We ran HSE06 hybrid DFT on OsEuSr2O6 (P21/c) and found that its calculated direct gap E_g^dir is 2.10 eV.
When CeSCl (Pbca) is calculated with HSE06 hybrid DFT, the calculated direct gap E_g^dir is 3.10 eV.
When BaRh2Si9 (C2/c) is calculated with HSE06 hybrid DFT, the calculated direct gap E_g^dir is 0.54 eV, the calculated band-gap energy (incl. SOC) is 0.34 eV and the calculated direct gap E_g,dir with spin-orbit coupling included is 0.53 eV.
When RbLuSe2O6 (P63mc) is calculated with r2SCAN meta-GGA, the calculated direct gap E_g^dir is 5.28 eV.
We ran r2SCAN+U+rVV10 on CuRbAsCl6 (C2) and found that its calculated direct gap E_g^dir is 1.06 eV.
We ran HSE06 hybrid DFT on Mo3La2O12 (C2/c) and found that its calculated direct gap E_g^dir is 5.10 eV and its calculated band-gap energy (incl. SOC) is 5.10 eV. When Mo3La2O12 (C2/c) is measured, the band gap is 3.6 eV (crystalline Mo3La2O12 with isolated MoO4 tetrahedra, powder, diffuse reflectance).
We ran HSE06 hybrid DFT on K3HSe (Pm-3m) and found that its calculated direct gap E_g^dir is 3.98 eV, its calculated band-gap energy (incl. SOC) is 3.87 eV and its calculated direct gap E_g,dir with spin-orbit coupling included is 3.87 eV.
We ran r2SCAN+rVV10 on MnBa2S3 (Cmcm) and found that its calculated direct gap E_g^dir is 1.81 eV.